Computed values

We ran r²SCAN on Ge5Se6 [C2/m] and found that its electronic DOS in a window of about ±0.4 eV centered on the Fermi energy is 0.378 states/eV per atom. When the neutral N self-interstitial in HfTa5N6 [P-3m1, trigonal] (48-atom cell, from the pure elements) is calculated with PBEsol, the defect formation enthalpy ΔH_f is 3.18 eV. When O-site Br (4-fold site) in M-yttrium orthoniobate (1 in 16) is calculated with r²SCAN, the substitutional energy is 5.65 eV. We ran PBEsol on BaIn6Ga2 [P4/mmm] (remark: doubtful) and found that its electronic DOS in a window of about ±0.4 eV centered on the Fermi energy is 0.455 states/eV per atom. We ran MACE-MPA-0 (machine-learned potential) on InCuSnS3 [Ama2] and found that its maximum zone-centre vibrational frequency of the computational cell is 264.5 cm-1. We ran LDA on a neutral As antisite on the P site in B2PAs [Cm, monoclinic] (under +1.2% of biaxial strain in the (10-10) plane ({211} on the underlying cubic axes), 36-atom cell, from the pure elements) (remark: doubtful: it includes the strain energy of another functional's geometry) and found that its defect formation enthalpy ΔH_f is 0.70 eV. As measured, Li2O (Fm-3m) has a band gap of 8.0 eV. We ran PBEsol on Li2O [Fm-3m] and found that its calculated E_gap is 4.88 eV. When Mg-site Ag in Mg2In3MnS8 [R-3m, rhombohedral] (1 in 4) is calculated with r²SCAN+rVV10, the electronic DOS in a window of about ±0.4 eV centered on the Fermi energy is 0.135 states/eV per atom, the spin polarisation in the vicinity of the Fermi level is 76.13 %, the total spin moment m_s of the cell is 7 Bohr magnetons and the maximum atom-resolved spin moment is 3.876 Bohr magnetons. When W-site Mo (6-fold site) in a sheet of WSTe (1 in 12) is calculated with PBEsol, the substitutional energy is -0.37 eV. We ran r²SCAN+D3(BJ) on the (10-10) facet of Sc3CuZn3Si2 [P-62m, hexagonal] (22.1 Å film) and found that its electronic DOS in a window of about ±0.2 eV centered on the Fermi energy is 0.349 states/eV per atom. We ran r²SCAN on a neutral vacant Ga site (site 1 of 3) in Y2Pd3CuGa4 [P-4m2, tetragonal] (30-atom cell, from the pure elements) and found that its defect formation enthalpy ΔH_f is 1.41 eV. We ran r²SCAN on Hf3Ti2Se8Te2 [Cm] and found that its calculated E_gap is 0.00 eV. When the (001) surface of Ba2Mg2Ga [C2/c] (11.2 Å film) is calculated with HISS, the calculated E_gap is 0.00 eV. When the (100) facet of Na2MgSnSe4 [I-4, tetragonal] (10.3 Å film) is calculated with PBEsol, the surface formation energy is 0.32 J/m². When Na-site Li in NaAlPb2O6 [R3, rhombohedral] (1 in 4) is calculated with DD-PBE0, the calculated largest eigenvalue gap in the neighborhood of the Fermi level is 1.829 eV and the calculated E_gap (HOMO-LUMO) is 1.829 eV. We ran HSE06 on the (110) surface of Au2AgZn [P4/mmm] (8.5 Å film) and found that its calculated E_gap is 0.00 eV. We ran PBEsol+DMFT on the (100) facet of AgCuTeO [P4/nmm, tetragonal] (3.8 Å film) and found that its calculated E_gap is 0.00 eV. We ran HISS on a sheet of NiCl2 [P63mc] (2 layers) and found that its ionization energy is 8.79 eV. We ran r²SCAN+D3(BJ) on the neutral Te self-interstitial in Hf3S2Se3Te [Cm, monoclinic] (27-atom cell, from the pure elements) and found that its defect formation enthalpy ΔH_f is 2.63 eV. When Y3PdNiCuAl3 [P3] is calculated with HSE06, the electronic DOS in a window of about ±0.4 eV centered on the Fermi energy is 0.541 states/eV per atom. When YbCuAl2 [C2/m, monoclinic] is calculated with PBEsol, the unit-cell parameter a is 9.357 Å, the lattice parameter b is 5.402 Å and the c lattice constant is 8.868 Å. We ran vdW-DF2 on the (10-10) facet of Sc3NiAl3Si2 [P-62m, hexagonal] (17.0 Å film) (remark: doubtful: it includes the strain energy of another functional's geometry) and found that its surface formation energy is 1.04 J/m². When the (110) facet of Sr3Al2Ge4 [C2/m, monoclinic] (3.9 Å film) is calculated with r²SCAN+D3(BJ), the CBM depth below vacuum is 2.68 eV. When Cu substituting for Ru in Mo3Ru [Pm-3n] (1 in 8) is calculated with r²SCAN, the substitutional energy is 0.46 eV.